Calculated properties

Task: estimate the HSE06 result for CoPdSi in P4/nmm (remark: doubtful: it includes the strain energy of another functional's geometry).
Answer: ΔH_f -0.34 eV atom⁻¹

Q: What does MS-B86bl give for intermetallic RuCuAl4 in C2/m (uniaxially strained by -3% along [100])?
A: The DOS near E_F (about ±0.2 eV) is 0.199 states/eV per atom.

Q: What does PBEsol give for B7N2P2As3 in Cm?
A: The volume per atom is 10.6 Å³/atom.

Task: estimate the PBEsol result for CeYAu4In2 in P4/mmm.
Answer: ΔH_f -0.67 eV atom⁻¹

Q: What does LDA give for strontium scandium bismuth oxide (Sr2ScBiO6) in Fm-3m?
A: The volume per atom is 13.5 Å³/atom.

Q: What does PBEsol give for intermetallic Cr4Fe2PtNi3 in P4mm (remark: doubtful)?
A: The ΔH_f is 0.13 eV atom⁻¹.

Q: What does SevenNet-0 (machine-learned potential) give for CuPt-ordered InAs0.5Sb0.5 in R3m?
A: The ΔE relative to P4/nmm is -145.2 meV per atom.

Q: What does PBEsol give for HgMnSSe in Cm (in the HgZnSSe lattice)?
A: The DOS near E_F (about ±0.2 eV) is 0.117 states/eV per atom, the spin polarisation of the electronic states near the Fermi level is -18.84 % and the maximum local spin moment is 4.117 Bohr magnetons.

Task: estimate the GFN1-xTB (tight binding) result for lead cadmium selenide (Pb3CdSe4) in P4/mmm (chemically ordered, P4mm).
Answer: volume per atom 25.8 Å³/atom

Q: What does LDA give for ZnPbSeTe in P3m1?
A: The volume per atom is 31.1 Å³/atom.

Task: estimate the PBEsol result for Y2AuMg in Fm-3m (+1% biaxial strain in the (111) plane).
Answer: DOS near E_F (about ±0.2 eV) 0.870 states/eV per atom, average v_F 3.265 10⁵ m/s, ΔE vs. the undeformed cell 1.539 meV per atom and ⟨σ_∥⟩ (tension positive) 1.119 GPa

Task: estimate the RPA@PBEsol result for intermetallic CoNi2Al in P4/mmm (remark: doubtful: it includes the strain energy of another functional's geometry).
Answer: ΔH_f -0.30 eV atom⁻¹

Q: What does MACE-MPA-0 (machine-learned potential) give for intermetallic YPb2 in Cmcm?
A: The volume per atom is 29.1 Å³/atom.
Experimentally, YPb2 (Cmcm) has a volume of 27.77 Å³/atom (diffraction).

Task: estimate the r2SCAN+SOC result for ordered PtGe0.5Sn0.5 in Fdd2 (remark: doubtful: it includes the strain energy of another functional's geometry).
Answer: ΔH_f -0.47 eV atom⁻¹

Q: What does r2SCAN give for scandium manganese boride (ScMn2B6) in Immm (in the YMn2B6 lattice)?
A: The DOS near E_F (about ±0.2 eV) is 0.331 states/eV per atom, the spin polarisation of the electronic states near the Fermi level is -17.04 % and the maximum local spin moment is 1.972 Bohr magnetons.

Q: What does MACE-MPA-0 (machine-learned potential) give for Fe6Si in R-3m?
A: The volume per atom is 11.5 Å³/atom.

Task: estimate the PBEsol result for rocksalt tin arsenide in Fm-3m.
Answer: computed E_gap 0.00 eV

Q: What does SCAN give for KRhGeS4 in Imma (in the AgRhGeS4 lattice)?
A: The computed E_g^dir is 1.650 eV.

Task: estimate the r2SCAN result for K2FeSe2 in Ibam.
Answer: Debye temperature (elastic) 198.9 K

Task: estimate the PBEsol result for intermetallic Au2InBi2 in P2_1/m.
Answer: ΔH_f -0.05 eV atom⁻¹

Task: estimate the MEAM (force field) result for 4H-elemental silver (uniaxially strained by +2% along [11-20]).
Answer: ΔE vs. the undeformed cell 1.750 meV per atom and σ (uniaxial, tension positive) 1.567 GPa

Task: estimate the LDA result for ruthenium nickel silicide (RuNi2Si4) in R-3m.
Answer: ΔH_f -0.44 eV atom⁻¹

Task: estimate the LDA result for calcium hafnium lead oxide (CaHfPb2O6) in F-43m.
Answer: volume per atom 14.0 Å³/atom

Q: What does r2SCAN give for cobalt gallium germanide (Co4Ga3Ge) in R3 (remark: doubtful)?
A: The volume per atom is 12.2 Å³/atom.